PdAg (Pmmn) was studied in PBEsol, where its mean atomic volume equals 15.5 Å^3/atom. In the lab, unstrained SrO (Fm-3m) shows a volume of 17.01 Å³/atom (diffraction). rock-salt SrO (Fm-3m) (-0.8% uniaxial deformation along [111]) was studied in r2SCAN+D4, where its mean atomic volume equals 17.0 Å^3/atom. Hg4S2SeTe (C2/m) was studied in LDA, where its mean density of states in a window of roughly ±0.2 eV centred on E_F equals 0.466 states/eV per atom. Within r²SCAN, Bi2AsSe (C2/m) is found to have a mean atomic volume of 27.6 Å^3/atom. Within AK13, Na2SrAsF (P4/mmm) is found to have a calculated smallest valence-to-conduction band gap at the same k-point of 2.201 eV. Cu2Si (Immm) was studied in PET-OMat-S (machine-learned potential), where its lowest optical-branch frequency at the BZ center (negative for an imaginary mode) equals 129.7 cm⁻¹. Within PBEsol, LaScPd2Ga2 (P-3m1) is found to have a calculated band-gap energy of 0.00 eV. RbO2Cl (Cmcm) (at the lattice parameters of CsO2Cl) was studied in AM05, where its calculated smallest valence-to-conduction band gap at the same k-point equals 2.852 eV. Experimentally, unstrained AuSn (P63/mmc) has a volume of 22.35 Å³/atom (diffraction). δ-AuSn (P6_3/mmc) (+1% uniaxial deformation along [11-20]) was studied in PBEsol (remark: doubtful: the k-mesh, or the interpolation on it, may be too coarse), where its mean atomic volume equals 22.6 Å^3/atom. MgHfPd2 (Fm-3m) was studied in r²SCAN, where its lowest optical-branch frequency at the BZ center (negative for an imaginary mode) equals 101.2 cm⁻¹. Ca2ZnO3 (Immm) was studied in PBEsol, where its average electron effective mass equals 0.60 m0. Within PBEsol+D3, Cd2AsI (I-42d) is found to have a mean atomic volume of 31.2 Å^3/atom.